With PBEsol, we obtain for SrCu₂GeSb₂ (space group P3̄m1) a lowest optical phonon at the zone centre (negative if imaginary) of 53.71 cm⁻¹.

Calculations on Mn₃Ge (space group Pm3̄m) (spins up-up-down) with r2SCAN yield a calculated band gap of 0.00 eV. Experiment gives Mn3Ge (phase not stated) a band gap of 0 eV (a metal, no gap).

With SCAN, we obtain for Li₄LuSc₃Te₈ (space group C2/m) a hole mass (harmonic mean over directions) of 0.263 m_e.

Calculations on GaNCl (space group C2/m) with HSE06 yield a calculated band gap of 3.84 eV.

With HSE06, we obtain for Bi₄SSeTe₄ (space group R3m) a calculated band gap of 0.49 eV.

With r²SCAN+rVV10, we obtain for C₇H₃ClN₂O₂ (space group P1̄) (+0.75% biaxial strain in the (001) plane) a volume of 12.1 Å³ per atom. In experiments on unstrained C7H3ClN2O2 (P-1), the volume is 12.91 Å³/atom (294 K, diffraction).

With mBEEF, we obtain for MgGdPd₄In₂ (space group R3̄m) (remark: doubtful: it includes the strain energy of another functional's geometry) a formation energy of -0.79 eV per atom.

Calculations on IrBiS (space group P2₁3) with TASK yield a hole mass (harmonic mean over directions) of 0.397 m_e.

Calculations on Hf₂Mn₃Fe (space group R3̄m) with optPBE-vdW yield a net magnetic moment of 0.53 μB per atom.

Calculations on Y₃C₂ (space group R3̄m) with PET-OMAD-S (machine-learned potential) yield a volume of 20.9 Å³ per atom.

With HSE06, we obtain for V₄O₅ (space group I4/m) a net magnetic moment of 1.11 μB per atom.

Calculations on fluorite CaF₂ (+1% uniaxial strain along [111]) with HSE06 yield a mean electron effective mass of 0.55 electron masses.